DFT (PBEsol) gives rhombohedral Sc$_{3}$Ga$_{2}$N$_{5}$ in R-3m, #166 (remark: doubtful) a directionally averaged lattice thermal conductivity κ$_{L}$ at room temperature of 8.837 W/(m·K), a c-axis κ$_{lat}$ at room temperature of 5.566 W/(m·K) and an average lattice thermal conductivity of the isotopically pure crystal at room temperature of 8.885 W/(m·K). PET-OMat-S (machine-learned potential) predicts that tetragonal GeSi$_{5}$ in I-4m2, #119 (-2% uniaxial strain along [110]) has a directionally averaged lattice thermal conductivity κ$_{L}$ at room temperature of 58.28 W/(m·K), a lattice thermal conductivity perpendicular to the c axis at room temperature of 64.55 W/(m·K) and an average lattice thermal conductivity of the isotopically pure crystal at room temperature of 64.37 W/(m·K). In the lab, unstrained ZnSe (cubic, F-43m) shows a thermal conductivity of 18 W/(m K) (single crystal). PET-MAD-S 1.6 (machine-learned potential) gives zincblende ZnSe in F-43m, #216 (-2% biaxial strain in the (110) plane) a directionally averaged lattice thermal conductivity κ$_{L}$ at room temperature of 24.34 W/(m·K) and an average lattice thermal conductivity of the isotopically pure crystal at room temperature of 25.87 W/(m·K). r2SCAN meta-GGA predicts that tetragonal AlGaN$_{2}$ in P4/mmm, #123 (1 + 1 superlattice) has a directionally averaged lattice thermal conductivity κ$_{L}$ at room temperature of 28.75 W/(m·K), a lattice thermal conductivity perpendicular to the c axis at room temperature of 30.33 W/(m·K), a c-axis κ$_{lat}$ at room temperature of 25.58 W/(m·K) and an average lattice thermal conductivity of the isotopically pure crystal at room temperature of 28.96 W/(m·K). r2SCAN meta-GGA gives tetragonal Mg$_{5}$ZnO$_{6}$ in P4/mmm, #123 (+3% biaxial strain in the (001) plane) a directionally averaged lattice thermal conductivity κ$_{L}$ at room temperature of 14.90 W/(m·K), a lattice thermal conductivity perpendicular to the c axis at room temperature of 16.44 W/(m·K), a c-axis κ$_{lat}$ at room temperature of 11.83 W/(m·K) and an average lattice thermal conductivity of the isotopically pure crystal at room temperature of 15.28 W/(m·K). In the lab, BAs (F-43m) at ambient pressure shows a thermal conductivity of 2400 W/(m K) (295 K, nanosecond TDTR with no transducer). In the lab, BAs (cubic, F-43m) at ambient pressure shows a thermal conductivity of 1300 W/(m K). In the lab, BAs (zincblende, F-43m) at ambient pressure shows a thermal conductivity of 1300 W/(m K) (single crystal, 298 K). PET-OMAD-S+D3(BJ) (machine-learned potential) gives wurtzite BAs (at 16 GPa) a directionally averaged lattice thermal conductivity κ$_{L}$ at room temperature of 528.3 W/(m·K), a lattice thermal conductivity perpendicular to the c axis at room temperature of 546.6 W/(m·K), a c-axis κ$_{lat}$ at room temperature of 491.7 W/(m·K) and an average lattice thermal conductivity of the isotopically pure crystal at room temperature of 553.5 W/(m·K). Measurements on ZnSnP2 (I-42d) at ambient pressure find a thermal conductivity of 4.2 W/(m K) (polycrystal, 300 K, flash thermal diffusivity). PET-OMat-S (machine-learned potential) gives tetragonal ZnSnP$_{2}$ in P-4m2, #115 (at 4 GPa) a directionally averaged lattice thermal conductivity κ$_{L}$ at room temperature of 53.89 W/(m·K), a lattice thermal conductivity perpendicular to the c axis at room temperature of 55.93 W/(m·K), a c-axis κ$_{lat}$ at room temperature of 49.81 W/(m·K) and an average lattice thermal conductivity of the isotopically pure crystal at room temperature of 64.98 W/(m·K). In experiments on CaZn2P2 (P-3m1), the thermal conductivity is 3.3 W/(m K) (295 K, experimental lattice thermal conductivity). PET-MAD-S 1.6 (machine-learned potential) predicts that CaZn2P2 in P-3m1 has a directionally averaged lattice thermal conductivity κ$_{L}$ at room temperature of 6.369 W/(m·K), a lattice thermal conductivity perpendicular to the c axis at room temperature of 6.985 W/(m·K), a c-axis κ$_{lat}$ at room temperature of 5.138 W/(m·K) and an average lattice thermal conductivity of the isotopically pure crystal at room temperature of 6.616 W/(m·K). PET-OMAD-S (machine-learned potential) gives orthorhombic ZnGePAs in I2$_{1}$2$_{1}$2$_{1}$, #24 a directionally averaged lattice thermal conductivity κ$_{L}$ at room temperature of 18.75 W/(m·K) and an average lattice thermal conductivity of the isotopically pure crystal at room temperature of 19.52 W/(m·K). PET-OMat-S (machine-learned potential) gives rhombohedral GaAlBi$_{2}$ in R3m, #160 (remark: metallic, and in good metals electrons carry most of the heat; the lattice part leaves out scattering by electrons, so may be too high) a directionally averaged lattice thermal conductivity κ$_{L}$ at room temperature of 10.86 W/(m·K), a lattice thermal conductivity perpendicular to the c axis at room temperature of 10.81 W/(m·K), a c-axis κ$_{lat}$ at room temperature of 10.98 W/(m·K) and an average lattice thermal conductivity of the isotopically pure crystal at room temperature of 10.89 W/(m·K). r2SCAN meta-GGA predicts that trigonal Hg$_{3}$Cd$_{3}$SeTe$_{5}$ in P3m1, #156 (remark: doubtful) has a directionally averaged lattice thermal conductivity κ$_{L}$ at room temperature of 0.898 W/(m·K), a c-axis κ$_{lat}$ at room temperature of 0.770 W/(m·K) and an average lattice thermal conductivity of the isotopically pure crystal at room temperature of 0.901 W/(m·K). PET-MAD-S 1.6 (machine-learned potential) gives tetragonal Cd$_{3}$SeTe$_{2}$ in P-4m2, #115 a directionally averaged lattice thermal conductivity κ$_{L}$ at room temperature of 4.025 W/(m·K), a lattice thermal conductivity perpendicular to the c axis at room temperature of 4.084 W/(m·K), a c-axis κ$_{lat}$ at room temperature of 3.909 W/(m·K) and an average lattice thermal conductivity of the isotopically pure crystal at room temperature of 4.085 W/(m·K).